Simulation summary

Q: What does PET-OMAD-S (machine-learned potential) give for monoclinic SiGe2P4 [P2_1/m] (remark: without LO-TO splitting)?
A: The highest optical phonon frequency at Γ is 494 cm^-1.

When CuGaO2 (rhombohedral delafossite, R-3m) is measured, the highest zone-centre phonon is 729 cm⁻¹ (Raman spectroscopy).
Task: estimate the PBEsol result for 2H-CuGaO2 [P6_3/mmc] (remark: without LO-TO splitting).
Answer: highest optical phonon frequency at Γ 755 cm^-1

Q: What does SevenNet-0 (machine-learned potential) give for BaCo2PAs [I4mm] (remark: without LO-TO splitting)?
A: The highest optical phonon frequency at Γ is 353 cm^-1.

Q: What does PBEsol give for trigonal PbSbCl [P3m1] (remark: without LO-TO splitting)?
A: The highest optical phonon frequency at Γ is 144 cm^-1.

Q: What does PBE+D3(BJ) give for rhombohedral Cd2AsI [R3m] (remark: without LO-TO splitting)?
A: The highest optical phonon frequency at Γ is 207 cm^-1.

Q: What does MACE-MPA-0 (machine-learned potential) give for MnCoB2 [P21/m] (remark: not the ground state; without LO-TO splitting)?
A: The highest optical phonon frequency at Γ is 702 cm^-1.

Task: estimate the PET-OMAD-S+D3(BJ) (machine-learned potential) result for Sc3Ga2N5 [C2/m] (remark: without LO-TO splitting).
Answer: highest optical phonon frequency at Γ 682 cm^-1

Task: estimate the GFN1-xTB (tight binding) result for trigonal AgCuCl2 [P3m1] (ε_biax = +2.4% in the (0001) plane) (remark: without LO-TO splitting).
Answer: highest optical phonon frequency at Γ 253 cm^-1

Task: estimate the PBEsol result for rock-salt TiC [Fm-3m] (ε_biax = +1% in the (111) plane) (remark: without LO-TO splitting).
Answer: highest optical phonon frequency at Γ 532 cm^-1

Experimentally, unstrained ZrTiO4 (alloy, Pbcn) has a highest zone-centre phonon of 799 cm⁻¹ (Raman spectroscopy).
Task: estimate the CHGNet 0.3.0 (machine-learned potential) result for ZrTiO4 [I-4m2] (+3% uniaxial strain along [001]) (remark: without LO-TO splitting).
Answer: highest optical phonon frequency at Γ 606 cm^-1

Task: estimate the PBEsol result for rhombohedral LaAgO2 [R-3m] (at 10 gigapascals) (remark: without LO-TO splitting).
Answer: highest optical phonon frequency at Γ 643 cm^-1

Q: What does PBEsol give for a sheet of ordered Sn0.5Ge0.5Se (remark: without LO-TO splitting)?
A: The highest optical phonon frequency at Γ is 224 cm^-1.

Task: estimate the PET-OMat-S+D3(BJ) (machine-learned potential) result for tetragonal ordered Mg0.5Zn0.5O [P4/mmm] (ε_biax = +1.5% in the (001) plane) (remark: without LO-TO splitting).
Answer: highest optical phonon frequency at Γ 528 cm^-1

Q: What does PBE give for trigonal ordered In0.5Al0.5N [P3m1] (ε = +3% along [0001], all other strain components zero) (remark: without LO-TO splitting)?
A: The highest optical phonon frequency at Γ is 647 cm^-1.

Task: estimate the PET-OMat-S (machine-learned potential) result for trigonal LiAgCl2 [P3m1] (remark: without LO-TO splitting).
Answer: highest optical phonon frequency at Γ 316 cm^-1

Q: What does PET-MAD-S 1.6 (machine-learned potential) give for Ge2BiSb3Te8 [R3m] (remark: without LO-TO splitting)?
A: The highest optical phonon frequency at Γ is 150 cm^-1.

Q: What does PET-OMat-S (machine-learned potential) give for cubic NiCuAl [F-43m] (remark: without LO-TO splitting)?
A: The highest optical phonon frequency at Γ is 294 cm^-1.

Task: estimate the SevenNet-l3i5 (machine-learned potential) result for NiFe7N2 [P4/mmm] (remark: without LO-TO splitting).
Answer: highest optical phonon frequency at Γ 448 cm^-1

Task: estimate the MEAM (force field) result for hcp Y [P6_3/mmc] (under uniaxial strain of +0.75% in the [11-20] direction) (remark: without LO-TO splitting).
Answer: highest optical phonon frequency at Γ 138 cm^-1

Task: estimate the MACE-MPA-0 (machine-learned potential) result for monoclinic CoPdSi2 [P2_1/m] (remark: without LO-TO splitting).
Answer: highest optical phonon frequency at Γ 353 cm^-1

Q: What does PET-OMat-S (machine-learned potential) give for rhombohedral AuSbTe2 [R3m] (remark: without LO-TO splitting)?
A: The highest optical phonon frequency at Γ is 149 cm^-1.

Task: estimate the LDA result for full-Heusler Co2MnSi (remark: without LO-TO splitting).
Answer: highest optical phonon frequency at Γ 334 cm^-1

Task: estimate the PET-OMat-S (machine-learned potential) result for cubic LiAuAgAl [F-43m] (remark: without LO-TO splitting).
Answer: highest optical phonon frequency at Γ 344 cm^-1

Task: estimate the MACE-MPA-0 (machine-learned potential) result for BaCaZr2O6 [Amm2] (remark: without LO-TO splitting).
Answer: highest optical phonon frequency at Γ 757 cm^-1

Task: estimate the PBEsol result for tetragonal In3PAs2 [I-4m2] (ε_biax = +1.5% in the (001) plane) (remark: without LO-TO splitting).
Answer: highest optical phonon frequency at Γ 290 cm^-1

Q: What does PET-OMat-S (machine-learned potential) give for HfAl [P-6m2] (on the lattice of TiAl) (remark: without LO-TO splitting)?
A: The highest optical phonon frequency at Γ is 395 cm^-1.

Q: What does PET-OMAD-S (machine-learned potential) give for rhombohedral Cu6InAuS4 [R-3] (remark: without LO-TO splitting)?
A: The highest optical phonon frequency at Γ is 259 cm^-1.

Task: estimate the PBEsol+D3 result for tetragonal Ca2ZnO2Cl2 [I4/mmm] (remark: without LO-TO splitting).
Answer: highest optical phonon frequency at Γ 630 cm^-1

Q: What does LDA give for cubic MoMn2Si [Fm-3m] (remark: without LO-TO splitting)?
A: The highest optical phonon frequency at Γ is 348 cm^-1.

Q: What does PBEsol give for LaLuO3 [P3m1] (+1.5% biaxial strain in the (0001) plane, other dimensions held) (remark: without LO-TO splitting)?
A: The highest optical phonon frequency at Γ is 522 cm^-1.

Task: estimate the PET-OMAD-S (machine-learned potential) result for Au2CuInBi [P3m1] (remark: without LO-TO splitting).
Answer: highest optical phonon frequency at Γ 156 cm^-1

Task: estimate the MACE-MPA-0 (machine-learned potential) result for cubic CsCaBr3 (remark: without LO-TO splitting).
Answer: highest optical phonon frequency at Γ 175 cm^-1